DFT results

Calculations on Al3As2Sb in P3m1 with r2SCAN yield a compression modulus of 66 GPa.
With PBEsol, we obtain for rhombohedral ordered CdSe₀.₅Te₀.₅ in R3m, rhombohedral (+3% biaxial strain in the (0001) plane, other dimensions held) (remark: doubtful: the gap is so narrow that the bands may be crossed or inverted) a calculated minimum vertical band gap of 0.051 eV.
With GFN1-xTB (tight binding), we obtain for trigonal ordered In₀.₅Ga₀.₅As in P3m1, trigonal (-1.6% biaxial strain in the (0001) plane) (remark: without LO-TO splitting) a highest Γ-point phonon frequency of 259 cm^-1.
Calculations on Mn4Sn2CN in P-3m1 with SCAN (remark: doubtful: it includes the strain energy of another functional's geometry) yield a formation enthalpy of 0.02 eV/atom.
With PW91, we obtain for cubic AlFe₃ in Fm3̄m, cubic (remark: without LO-TO splitting) a highest Γ-point phonon frequency of 352 cm^-1.
In experiments on unstrained WSi2 (I4/mmm), the volume is 13.48 Å³/atom (diffraction). Calculations on tetragonal WSi2 in I4/mmm (-1.2% biaxial strain in the (001) plane) with PET-MAD-S 1.6 (machine-learned potential) yield a V/N of 13.1 Å³ per atom.
With PET-OMAD-S (machine-learned potential), we obtain for monoclinic Pt₅S₄ in P2₁/c, monoclinic a formation enthalpy of -0.40 eV/atom.
With LDA, we obtain for Cu2SSe in P3m1 an electronic DOS in a window of about ±0.4 eV centered on the Fermi energy of 0.302 states/eV per atom.
When TiC (Fm-3m) is measured, the shear modulus is 186 GPa (face centered cubic), the Young's modulus is 462 GPa (298 K), the C11 is 500 GPa and the C12 is 113 GPa. Calculations on rocksalt TiC with PBEsol yield an electronic DOS in a window of about ±0.2 eV centered on the Fermi energy of 0.150 states/eV per atom, an average Fermi velocity of 5.642 10⁵ m/s, a G_VRH of 188.0 GPa, a polycrystalline Young's modulus (Hill) of 456.7 GPa, a c11 of 555.5 GPa and a c12 of 122.1 GPa.
Calculations on cubic Al₂YLuO₆ in Fm3̄m, cubic with MACE-MPA-0 (machine-learned potential) yield a formation enthalpy of -3.32 eV/atom.
Calculations on tetragonal ZrHf₂SiO₈ in I4̄m2, tetragonal with PBE yield a crystallographic density D_x of 6.824 g/cm³, a nearest-neighbor distance averaged over all atoms of 1.853 angstrom, an a-axis lattice constant of 6.756 angstrom, a lattice constant c of 6.443 angstrom and a mean Zr-site bond distance (CN = 4) of 1.939 angstrom.
With r2SCAN, we obtain for monoclinic Pb₃As₂O₈ in C2, monoclinic (remark: doubtful) a directionally averaged hole effective mass (harmonic mean) of 2.122 m₀.